Calculated properties

Formula & Symmetry & System & measured & Functional & Remark & Result \\
\hline
tetragonal BaCu2S2 & I4/mmm, #139 & - & BaCu2S2 (Pnma): volume 19.67 Å³/atom (diffraction) & r2SCAN & - & volume 19.1 Å³ per atom \\
B2 MnZn & - & - & Mn0.50Zn0.50 (alloy, β1, CsCl type, Pm-3m): ordered moment 3.4 μB (for Mn, canted, total Mn moment, neutron diffraction) & r2SCAN & not the ground state & density of states within about 0.2 eV of the Fermi level 0.469 states/eV per atom; mean Fermi velocity 6.428 10⁵ m/s; spin polarisation near the Fermi level -39.19 %; largest spin moment on one atom 3.777 μB \\
beta-plumbic oxide & P4_2/mnm, #136 & +1.6% uniaxial strain along [110] & - & PBE & doubtful & lowest optical phonon at the zone centre (negative if imaginary) 40.22 cm⁻¹ \\
rhombohedral C7Si6Sn & R3m, #160 & at 8 GPa & - & PET-OMat-S (machine-learned potential) & - & volume 10.8 Å³ per atom \\
orthorhombic BiInNi6 & Pmm2, #25 & - & - & PBEsol & doubtful & density of states within about 0.2 eV of the Fermi level 0.840 states/eV per atom \\
monoclinic Cd3Ga2O8Sn & Cm, #8 & +1.2% biaxial strain in the (001) plane & - & r²SCAN+rVV10 & - & electron effective mass 0.20 electron masses \\
GaAl5P3As3 & P3m1 & +2% biaxial strain in the (0001) plane & - & PBEsol & - & hole mass (harmonic mean over directions) 0.265 m_e; energy relative to the unstrained cell 8.942 meV/atom; mean in-plane stress, positive in tension 3.229 GPa \\
rhombohedral FeNi2Pt & R-3m, #166 & +1% uniaxial strain along [0001], other dimensions held & - & EAM (force field) & - & energy relative to the unstrained cell 0.980 meV/atom; uniaxial stress, positive in tension 2.594 GPa \\
orthorhombic Al4As7GaIn2 & Imm2, #44 & - & - & PBE & - & formation energy -0.38 eV per atom \\
orthorhombic Ti3W4 & Fmmm, #69 & -0.8% uniaxial strain along [001] & - & PBE & - & lattice constant a 3.176 Å; lattice constant b 4.564 Å; lattice constant c 31.55 Å; density 12.76 g/cm³; mean distance to the nearest neighbour 2.722 Å; shortest distance from Ti to its first shell of neighbours 2.725 Å \\
hexagonal ordered Sn0.5Ge0.5 & P6_3mc, #186 & - & - & GFN1-xTB (tight binding) & - & lowest optical phonon at the zone centre (negative if imaginary) 27.25 cm⁻¹ \\
monoclinic ordered SnS0.5Te0.5 & Pm, #6 & - & - & PBEsol & - & density 5.654 g/cm³; mean distance to the nearest neighbour 2.770 Å; lattice constant a 4.436 Å; lattice constant b 4.246 Å; lattice constant c 6.221 Å; β of the conventional cell 95.61 ° \\